DFT results

Ag₃C₆Li₂Na (R32) by DFT-LDA → formation energy from the elements 0.52 eV per atom
Au₂CuIn₂Pd (C2) by AM05 → near-Fermi-level density of states (DOS, window half-width ≈ 0.2 eV) 0.414 states/eV per atom
Ag₂CaSe₂ (P3̄m1) by vdW-DF-C09 → formation energy from the elements -0.89 eV per atom
CaF2 (Fm-3m), +1.12% shear strain between [001] and [110] by PET-OMAD-S (machine-learned potential) → directionally averaged lattice thermal conductivity κL at 300 K 8.828 W/m-K, average lattice thermal conductivity of the isotopically pure crystal at 300 K 8.870 W/m-K; vs expt.: unstrained CaF2 (Fm-3m): thermal conductivity = 10 W/(m K) (295 K)
ordered In₀.₅Ga₀.₅P₀.₇₅As₀.₂₅ (P4̄m2) by HSE12s → mean atomic volume 23.5 Å3/atom
CdInGa4 (I-4m2) by SCAN+rVV10 → near-Fermi-level density of states (DOS, window half-width ≈ 0.4 eV) 0.354 states/eV per atom
WMo2 (P-1), +3% biaxial strain in the (010) plane, other dimensions held by GGA-PBEsol → lowest ω_opt(Γ) (< 0 if imaginary) 110.1 cm^-1
Mg2PbHgTe4 (P3m1) by HSE → theoretical density 5.385 g/cm^3, ⟨dNN⟩ 2.852 Å, a 4.630 Å, c-axis length 16.06 Å, average of the 4 shortest interatomic distances from the Pb site 3.150 Å
AgInS₃Zn (Cm), keeping the AgCdInS₃ lattice by HISS+SOC → calculated band-gap energy 1.93 eV
NaO₄PPt (I4/mcm) by GGA-PBEsol → static dielectric constant κ 7.8
ordered Sc₀.₅In₀.₅WN₃ (Pm), (100) in-plane biaxial strain of -2% by GGA-PBEsol → mean atomic volume 13.8 Å3/atom
S₄Se₄TaTi₃ (P3m1) by rVV10 → elastic stiffness constant C33 46.52 GPa, elastic stiffness constant C44 2.63 GPa, Poisson's ratio νH in the Hill approximation 0.345
AlBa₃O (Pm3̄m) by revTPSS → near-Fermi-level density of states (DOS, window half-width ≈ 0.2 eV) 0.998 states/eV per atom
Hf2NiIr (Fm-3m) by r²SCAN-L (remark: doubtful) → avg. Fermi velocity vF 4.423 10⁵ m/s
Mg₆SSe₂Te₃ (Pm), (100) in-plane biaxial strain of -1.2% by r²SCAN → lowest ω_opt(Γ) (< 0 if imaginary) 39.81 cm^-1, direction-averaged optical dielectric constant 4.636, n∞ (orientational average) 2.153
Ca₂S₂Se₂Si (Cc) by EV93 → me* 0.68 m_0
AuIn2 (Fm-3m), -1.6% uniaxial strain along [111] by HSE → calculated band-gap energy 0.00 eV; vs expt.: unstrained AuIn2 (Fm-3m): band gap = 0 eV (a metal, no gap)
Al₃As₅BGa (R3m), (0001) in-plane biaxial strain of -1.5% by GGA-PBEsol (remark: without LO-TO splitting) → highest phonon wavenumber at q = 0 (without LO–TO splitting) 625 cm^-1
AlCuSnTe₄ (I4̄) by MACE-MPA-0 (machine-learned potential) → lowest ω_opt(Γ) (< 0 if imaginary) 52.83 cm^-1
ClF₃Li₂Pd (Amm2) by r²SCAN+D3(BJ)-ATM → mean atomic volume 13.8 Å3/atom
As₂Nb₅P₄Ta (Imm2), (001) in-plane biaxial strain of -3% by PET-OMAD-S (machine-learned potential) → lowest ω_opt(Γ) (< 0 if imaginary) 53.89 cm^-1
ordered InP₀.₇₅Sb₀.₂₅ (Pmm2) by GGA-PBEsol → θD from the mean sound velocity 258.3 K
ordered In₀.₂Ga₀.₂Al₀.₆As (Imm2) by r²SCAN → mean atomic volume 23.9 Å3/atom
FLaS (R3̄m) by PET-MAD-S 1.6 (machine-learned potential) → mean atomic volume 23.4 Å3/atom; vs expt.: FLaS (P4/nmm): volume = 19.09 Å³/atom (diffraction)